Within r2SCAN+U, elpasolite Rb2NaFeF6 is found to have a mean atomic volume of 15.1 Å3/atom. Experimentally, it has a volume of 15.15 Å³/atom (293 K, diffraction).
ordered Na0.5Li0.5BO2 [P21/c, No. 14] was studied in r2SCAN+rVV10, where its net spin moment equals 0.00 μ_B/atom.
Mo3O3Cl11 [P1] was studied in r2SCAN+U+rVV10, where its mass per unit volume equals 2.88 g/cc and its energy relative to the most stable decomposition products equals 50 meV atom⁻¹.
RhSeI [P3m1, No. 156] was studied in r2SCAN+rVV10, where its mass per unit volume equals 7.00 g/cc, its energy relative to the most stable decomposition products equals 73 meV atom⁻¹ and its energy of cohesion equals 3.70 eV atom⁻¹.
KPtAs [P63/m, No. 176] was studied in DFT-r2SCAN, where its net spin moment equals 0.00 μ_B/atom.
Within r2SCAN+rVV10, BaLa2S4 [C2/m] is found to have a formation enthalpy of -2.44 eV atom⁻¹.
WSiI2Cl5 [P21/m, No. 11] was studied in r2SCAN+U+rVV10, where its E(lowest non-FM order) − E(FM) equals -165 meV per magnetic atom.
Within DFT-r2SCAN, WBeB2 [Cmcm, No. 63] is found to have a mass per unit volume of 10.52 g/cc, an energy relative to the most stable decomposition products of 185 meV atom⁻¹, an energy of cohesion of 6.14 eV atom⁻¹ and a DOS at the Fermi level of 0.31 per eV per atom.
Within r2SCAN+U, MoP2O7 [P21, No. 4] (element: Li) is found to have a calculated Eg after Li filling of 4.26 eV.
ordered Cs0.5Li0.5FeO2 [P21, No. 4] was studied in DFT-r2SCAN, where its highest magnetic moment on any atom equals 3.52 Bohr magnetons, its net magnetization equals 0.00 T and its E(lowest non-FM order) − E(FM) equals -416 meV per magnetic atom.
LiBe3O3F [R-3m] was studied in DFT-r2SCAN, where its net spin moment equals 0.00 μ_B/atom.
K2GeH6 [Fm-3m] was studied in DFT-r2SCAN, where its net spin moment equals 0.00 μ_B/atom.
Within r2SCAN+U, Cs2CrI4Br [P4/mmm, No. 123] is found to have a mean atomic volume of 45.4 Å3/atom.
Within DFT-r2SCAN, CsAuO2 [Cmcm, No. 63] is found to have a mass per unit volume of 6.08 g/cc, an energy relative to the most stable decomposition products of -103 meV atom⁻¹ and an energy of cohesion of 3.31 eV atom⁻¹.
BeV2O6 [I4/mmm] was studied in DFT-r2SCAN, where its mass per unit volume equals 1.68 g/cc, its energy relative to the most stable decomposition products equals 11 meV atom⁻¹ and its energy of cohesion equals 5.93 eV atom⁻¹.
Within DFT-r2SCAN, Mn5GaO8 [I-4m2, No. 119] is found to have a formation enthalpy of -2.03 eV atom⁻¹.